| compound | space group | system | functional | result | lab value |
|---|---|---|---|---|---|
| NiPbLi₂O₄ | P4₁22 | - | r2SCAN+U | G 58 GPa; elastic modulus 148 GPa | - |
| Be2SeS | P-4m2 | temperature: 300 | Boltzmann equation in r2SCAN+rVV10 | average lattice thermal conductivity at 300 K (r2SCAN+rVV10) 80.7 W m⁻¹ K⁻¹; minimum over directions of the lattice thermal conductivity κl at 300 K from r2SCAN Boltzmann transport 64.47 W m⁻¹ K⁻¹; ratio of largest to smallest principal lattice thermal conductivity at 300 K from the phonon Boltzmann equation at the r²SCAN level 1.38; average frequency-normalised phonon linewidth at 300 K (Boltzmann transport, r2SCAN) 0.26 %; proportion of κL due to wave-like phonon tunnelling at 300 K (Boltzmann equation, r2SCAN) 0.08 % | - |
| BiLa₂O₂ | Ibam | - | r²SCAN | calculated smallest direct gap 0.59 eV | - |
| PdBa₂O₂F₂ | I4/mmm | - | r²SCAN | volume 17.3 Å3/atom | volume = 17.19 Å³/atom (diffraction) |